At the RS-DDH level, Li substituting for Cu in CuAlTe2 (I-42d) (1 in 8) shows a calculated maximum bandgap in the neighbourhood of the Fermi energy of 2.018 eV and a calculated energy gap between occupied and unoccupied states of 2.018 eV. In the lab, undoped CuAlTe2 (I-42d) shows a band gap of 2.06 eV.
According to PET-OMAD-S (machine-learned potential), tetragonal Ba1 Pt2 Y1 (P4/mmm) has an elastic modulus C44 of 18.23 GPa, a Poisson's ratio (Hill) of 0.342, a polycrystalline P-wave velocity of 3.192 km s⁻¹, a vt (polycrystal) of 1.563 km s⁻¹ and a ΘD (elastic) of 182.4 K.
According to N12, the (110) surface of MnFe2PtNi2 (P4mm) (7.4 Å film) (remark: not the ground state) has a calculated VBM–CBM gap of 0.00 eV.
According to DFT-PBEsol, the point defect Rh(Sn) in cubic BaSnO3 (1 out of 8) has a calculated energy gap between occupied and unoccupied states of 0.000 eV.